Task: estimate the r²SCAN+U result for NiMn2F6 [P-31m, no. 162].
Answer: max. atomic moment 4.26 μ_B, net magnetization 0.86 T and E(lowest non-FM order) − E(FM) -32 meV per magnetic atom

Task: estimate the r²SCAN+U result for Pb2ZrVO6 [I4mm, no. 107].
Answer: max. atomic moment 0.73 μ_B, net magnetization 0.00 T and E(lowest non-FM order) − E(FM) -6.3 meV per magnetic atom

Q: What does r²SCAN+rVV10 give for KLiWCl6 [Pmmm, no. 47]?
A: The max. atomic moment is 1.08 μ_B, the net magnetization is 0.00 T and the E(lowest non-FM order) − E(FM) is -99 meV per magnetic atom.

Task: estimate the r²SCAN result for CaV4O5 [I4/m, no. 87].
Answer: max. atomic moment 2.10 μ_B, net magnetization 0.00 T and E(lowest non-FM order) − E(FM) -304 meV per magnetic atom

Task: estimate the r²SCAN result for Mn5Sb2O12 [I41/acd, no. 142] (remark: the magnetic order is undecided).
Answer: max. atomic moment 4.19 μ_B, net magnetization 0.00 T and E(lowest non-FM order) − E(FM) -24 meV per magnetic atom

Q: What does r²SCAN give for LiCr5S8 [C2/m, no. 12]?
A: The max. atomic moment is 3.05 μ_B and the abs((N_↑ − N_↓)/(N_↑ + N_↓)) at EF is 100 %.

Q: What does r²SCAN+rVV10 give for CsCuF3 [P4/mbm]?
A: The max. atomic moment is 0.71 μ_B, the net magnetization is 0.00 T and the E(lowest non-FM order) − E(FM) is -70 meV per magnetic atom.

Q: What does r²SCAN give for ScMgSi [Pnma, no. 62]?
A: The max. atomic moment is 0.15 μ_B, the net magnetization is 0.06 T, the abs((N_↑ − N_↓)/(N_↑ + N_↓)) at EF is 8 % and the E(lowest non-FM order) − E(FM) is 3 meV per magnetic atom.

Q: What does PBE give for Cd2CrSbO6 [P21/c, no. 14]?
A: The max. atomic moment is 2.39 μ_B, the net magnetization is 0.30 T and the E(lowest non-FM order) − E(FM) is 5 meV per magnetic atom.

Task: estimate the HSE06 result for ilmenite-type MnTiO3.
Answer: max. atomic moment 4.17 μ_B, net magnetization 0.00 T and E(lowest non-FM order) − E(FM) -39 meV per magnetic atom
Experimentally, it has an ordered moment of 4.55 μB (powder, for Mn, 4.2 K, neutron diffraction).

Task: estimate the r²SCAN result for MnCrSe2Br [Pnma].
Answer: max. atomic moment 4.39 μ_B, net magnetization 0.82 T and E(lowest non-FM order) − E(FM) 2 meV per magnetic atom

Task: estimate the r²SCAN result for Gd2O2Se [I4/mmm, no. 139].
Answer: max. atomic moment 6.84 μ_B, net magnetization 0.00 T and E(lowest non-FM order) − E(FM) -5 meV per magnetic atom

Task: estimate the r²SCAN+rVV10 result for CoCl2 [Cmce, no. 64].
Answer: max. atomic moment 2.60 μ_B, net magnetization 0.00 T and E(lowest non-FM order) − E(FM) -2 meV per magnetic atom
Experimentally, CoCl2 (rhombohedral, R-3m) has an ordered moment of 3.1 μB (for Co, neutron diffraction).

Q: What does r²SCAN give for Li2Mn4CdAs4 [Pmm2, no. 25]?
A: The max. atomic moment is 4.01 μ_B, the net magnetization is 0.00 T and the E(lowest non-FM order) − E(FM) is -415 meV per magnetic atom.

Task: estimate the r²SCAN result for TiMn3Pt4 [Pm-3m] (remark: the magnetic order is undecided).
Answer: max. atomic moment 3.93 μ_B, net magnetization 0.32 T, abs((N_↑ − N_↓)/(N_↑ + N_↓)) at EF 2 % and E(lowest non-FM order) − E(FM) -117 meV per magnetic atom

Task: estimate the r²SCAN result for RbCaO3(O2)2 [Pm, no. 6] (remark: the magnetic order is undecided).
Answer: max. atomic moment 0.34 μ_B, net magnetization 0.09 T and E(lowest non-FM order) − E(FM) -3 meV per magnetic atom

Q: What does r²SCAN give for Fe2Ga5 [P4/mbm, no. 127]?
A: The max. atomic moment is 2.52 μ_B, the net magnetization is 0.00 T, the abs((N_↑ − N_↓)/(N_↑ + N_↓)) at EF is 0.0 % and the E(lowest non-FM order) − E(FM) is -27 meV per magnetic atom.

Q: What does r²SCAN give for Ba3MnFe2O9 [R3m, no. 160]?
A: The max. atomic moment is 3.56 μ_B, the net magnetization is 0.30 T and the E(lowest non-FM order) − E(FM) is -41 meV per magnetic atom.

Task: estimate the r²SCAN result for Cs2TcF7 [P4/nmm, no. 129].
Answer: max. atomic moment 1.05 μ_B, net magnetization 0.00 T and E(lowest non-FM order) − E(FM) -1 meV per magnetic atom

Task: estimate the PBE result for CoMnF6 [R-3].
Answer: max. atomic moment 2.65 μ_B, net magnetization 0.00 T and E(lowest non-FM order) − E(FM) -28 meV per magnetic atom

Task: estimate the r²SCAN result for NaRuO3 [Pnna, no. 52].
Answer: max. atomic moment 1.25 μ_B, net magnetization 0.00 T and E(lowest non-FM order) − E(FM) -265.1 meV per magnetic atom

Task: estimate the r²SCAN result for CoIBr [I212121, no. 24].
Answer: max. atomic moment 2.43 μ_B, net magnetization 0.00 T and E(lowest non-FM order) − E(FM) -43 meV per magnetic atom

Q: What does r²SCAN give for SrMn4Bi5 [P63/mmc, no. 194] (remark: the magnetic order is undecided)?
A: The max. atomic moment is 4.15 μ_B, the net magnetization is 0.67 T, the abs((N_↑ − N_↓)/(N_↑ + N_↓)) at EF is 55 % and the E(lowest non-FM order) − E(FM) is 3 meV per magnetic atom.

Task: estimate the r²SCAN+U result for Fe3TiO6 [P-1, no. 2].
Answer: max. atomic moment 3.87 μ_B, net magnetization 0.45 T and E(lowest non-FM order) − E(FM) -116 meV per magnetic atom